Calculated properties

## Y2O3 in R-3c
MS2 results
mean atomic volume: 14.5 Å3/atom
expt.: Y2O3 (Ia-3): volume = 14.87 Å³/atom (diffraction)